Crystal  Symmetry  System  measured  Method  Result
Al4Se3S  P3m1  Cd substituting for Al (site 4 of 4), 1 in 16  -  LDA  total spin magnetic moment of the cell 0.954 Bohr magnetons; highest spin moment of any atom 0.167 Bohr magnetons
TiAl3-type TaPd3 (100)  -  7.9-Å-thick slab  -  LDA  calculated E_gap 0.0 eV
lanthanum yttriate  -  (010) thin film, ~8 Å thick, indexed on the ordered crystal's axes  -  LDA  electron affinity (EA) 1.6 eV
SnS2  Fd-3m  (001) surface, 7.9 Å film  bulk SnS2 (P-3m1): smallest direct gap 2.88 eV (optical measurement)  LDA  calculated lowest direct bandgap 0.787 eV